Calculated properties

Formula  Space group  System  Method  Remark  Result  lab value
Ra<sub>2</sub>CuPoO<sub>6</sub>  Fm-3m  -  PBEsol+U  -  DOS within ~0.4 eV of E<sub>F</sub> 0.485 states/eV per atom  -
Nb<sub>6</sub>Mo<sub>5</sub>Pt(001) slab  Immm  t<sub>film</sub> = 13.5 Å  r²SCAN  -  workfunction 4.59 eV  -
Ga<sub>6</sub>SbAs<sub>5</sub>  P31m  -  r²SCAN  -  atomic volume 23.7 Å³ per atom  -
Pd5Zn  P-62m  -  PET-MAD-S 1.6 (machine-learned potential)  without LO-TO splitting  ω<sub>max</sub>(Γ) 219 cm^-1  -
Zr<sub>2</sub>Pd<sub>9</sub>Cu  P4/mmm  neutral Cu-on-Pd antisite (site 2 of 4), 24-atom supercell  r²SCAN  -  avg. 1NN radial relaxation around the defect (+ outward, − inward) -0.009 Å; maximum change in position of a host atom 0.068 Å  -
Mg<sub>2</sub>SeI<sub>2</sub>  R-3m  sheet, 1 layer thick  HSE06+D3  -  calculated minimum vertical band gap 4.027 eV; hole effective mass (harmonic mean over directions) 0.456 m_0  -
Rh<sub>8</sub>Al<sub>5</sub>Ga<sub>3</sub>  P1  -  TM  doubtful: it includes the strain energy of another functional's geometry  E<sub>mix</sub> (ref. RhAl and RhGa, both P213) 0.106 meV/atom  -
Hf<sub>4</sub>O<sub>2</sub>N<sub>3</sub>  Cm  -  mBEEF  doubtful: it includes the strain energy of another functional's geometry  formation energy per atom -2.30 eV per atom  -
SnSi<sub>2</sub>Ge<sub>3</sub>  P2<sub>1</sub>  Nb incorporated on the Sn sublattice, 1 of 4 replaced  GGA-PBEsol  -  calculated E<sub>LUMO</sub> − E<sub>HOMO</sub> 0.000 eV  -
AlSe  P6<sub>3</sub>mc  As incorporated on the Se sublattice (site 4 of 4), 1 of 24 replaced  r2SCAN+D3(BJ)  -  substitution energy E<sub>sub</sub> 1.99 eV  -
In<sub>2</sub>TeSe(11-20) slab  R-3m  t<sub>film</sub> = 4.2 Å  HSE  -  workfunction 4.92 eV  -
Rh<sub>2</sub>Al<sub>5</sub>  P6<sub>3</sub>/mmc  Cd incorporated on the Al sublattice (next to 6 Al and 6 Rh), 1 of 20 replaced  r²SCAN  -  substitution energy E<sub>sub</sub> 1.87 eV  -
rock-salt GaN(110) slab  -  t<sub>film</sub> = 4.5 Å  GGA-PBEsol  -  calculated band-gap energy 0.00 eV  bulk GaN (wurtzite, P63mc): band gap 3.4 eV (optical)
Hf<sub>2</sub>Pt<sub>2</sub>AlSb(110) slab  I-42d  t<sub>film</sub> = 6.6 Å  GGA-PBEsol  -  workfunction 4.22 eV  -
InGa5P2As4  Pmm2  neutral Ga-on-P antisite (site 2 of 2), 24-atom cell, from the pure elements  GGA-PBEsol  -  formation enthalpy 2.17 eV  -
InGaAs<sub>2</sub>  I-42m  neutral Ga vacancy (site 2 of 2), 32-atom supercell  r²SCAN  -  calculated largest gap near E<sub>F</sub> 0.397 eV; calculated E<sub>LUMO</sub> − E<sub>HOMO</sub> 0.000 eV  Ga0.5In0.5As (alloy, F-43m): band gap 0.72 eV (polycrystal, 300 K, direct, n = 5e16 to 2.5e18 cm-3, photoconductivity)
SrCa2N2  P-3m1  -  GGA-PBEsol  -  ε<sub>s</sub> 27.6  -
CdHg<sub>3</sub>Se<sub>4</sub>  P-43m  -  PET-MAD-S 1.6 (machine-learned potential)  -  atomic volume 29.6 Å³ per atom  -
BiSbSe<sub>3</sub>  Pmn2<sub>1</sub>  sheet, 1 layer thick  SG4  doubtful  hole effective mass (harmonic mean over directions) 0.575 m_0  -
Heusler MgNi<sub>2</sub>Sb  -  -  MACE-MPA-0 (machine-learned potential)  -  atomic volume 14.9 Å³ per atom  volume 13.84 Å³/atom (diffraction)
delta-Al<sub>3</sub>Ni<sub>2</sub>  -  Pb incorporated on the Ni sublattice, 1 of 12 replaced  GGA-PBEsol  -  a-axis length 4.069 Å; cell parameter along the c axis 4.934 Å; mean dopant–neighbour distance over the 11 closest atoms 2.775 Å; atomic volume change ΔΩ/Ω<sub>0</sub> 4.926 %  -
MoNi<sub>2</sub>Si<sub>2</sub>  P4/mbm  -  GGA-PBEsol  -  atomic volume 11.8 Å³ per atom  -
Sc<sub>7</sub>AlN<sub>8</sub>  Pmmm  neutral N vacancy (site 4 of 4), 32-atom supercell, elemental reference states  AM05  doubtful: it includes the strain energy of another functional's geometry  formation enthalpy 3.60 eV  -
Fe<sub>2</sub>Pt<sub>2</sub>PdNi(010) slab  Cm  t<sub>film</sub> = 3.8 Å  HSE12  -  magnetization M 1.50 Bohr magnetons per atom  -
Mg<sub>2</sub>RhAl<sub>3</sub>(10-10) slab  P6<sub>3</sub>/mmc  t<sub>film</sub> = 13.6 Å  vdW-DF-cx  -  DOS within ~0.2 eV of E<sub>F</sub> 0.415 states/eV per atom  -
Na2LiAu3C6  R32  -  GGA-PBEsol  -  polycrystalline shear modulus in the Voigt-Reuss-Hill approximation 19.06 GPa; Young's modulus (Voigt–Reuss–Hill average) 49.23 GPa; highest phonon frequency at q = 0 for the cell used in the calculation 1993 cm^-1; E<sub>mix</sub> (ref. LiAuC<sub>2</sub> and NaAuC<sub>2</sub>, both P-6m2) 3.192 meV/atom; ν (Hill average) 0.292  -
In<sub>2</sub>Bi<sub>3</sub>Sb  P-6m2  -  r²SCAN  -  DOS within ~0.4 eV of E<sub>F</sub> 0.522 states/eV per atom  -
NaLiMnS<sub>2</sub>  P1  -  mBEEF  -  highest spin magnetic moment among all atomic sites 4.355 Bohr magnetons  -
HfRuCoAl  F-43m  -  r²SCAN  -  formation energy per atom -0.69 eV per atom  -
Zn<sub>2</sub>TiO<sub>4</sub>  Fd-3m  neutral Ti-on-Zn antisite, 28-atom supercell, elemental reference states  GGA-PBEsol  -  formation enthalpy -1.64 eV  -
rock-salt CaO  Fm-3m  Au incorporated on the Ca sublattice, 1 of 16 replaced  LDA  doubtful: it includes the strain energy of another functional's geometry  substitution energy E<sub>sub</sub> 7.30 eV  -
Ba<sub>2</sub>Zn(110) slab  I4/mmm  t<sub>film</sub> = 14.3 Å  HSE  -  workfunction 2.49 eV  -